Simulation summary

Task: estimate the PW91 result for ScGaF6 in R-3.
Answer: average electron effective mass 1.07 m_0

Q: What does r2SCAN give for the (11-20) surface of In5P4As in R3m (8.5 Å film)?
A: The calculated smallest valence-to-conduction band gap at the same k-point is 1.518 eV.

Task: estimate the PBEsol result for a neutral P vacancy (site 2 of 5) in Al6P5As in P3m1 (48-atom cell) (remark: doubtful: the moment doesn't fit the electron count, so bands are partly filled on this k-mesh).
Answer: M<sub>tot</sub> per cell 0.778 μ_B and maximum site-projected spin moment 0.042 μ_B

Q: What does PBEsol give for molybdenum diphosphide(010) in Cmc2<sub>1</sub> (16.7 Å thick film)?
A: The ⟨d<sub>NN</sub>⟩ is 2.265 Å, the separation of the film's two opposite outermost atomic planes is 15.65 Å and the shortest interatomic distance is 2.149 Å.

Q: What does PBEsol give for AuCu<sub>3</sub>(11-20) in R-3m (8.1 Å thick film)?
A: The surface energy is 1.41 J/m².

Task: estimate the r2SCAN result for a neutral oxygen-site vacancy (VO) (next to 1 Ga) in CuGaInO<sub>4</sub> in R3m (28-site supercell).
Answer: M<sub>tot</sub> per cell 2.244 μ_B and maximum site-projected spin moment 0.536 μ_B

Task: estimate the PBEsol result for ClHKNa in I-4m2.
Answer: E<sub>form</sub> -1.00 eV atom⁻¹

When undoped Cs2TeCl6 (Fm-3m) is measured, the optical gap is 3.15 eV (powder, 300 K, UV-vis absorption).
Q: What does LDA give for tellurium-site bismuth (BiTe) in vacancy-ordered double perovskite cesium hexachlorotellurate(IV) (substitution level 1/4)?
A: The calculated largest spacing between adjacent energy levels near the Fermi level is 2.370 eV and the calculated occupied-unoccupied gap is 0.000 eV.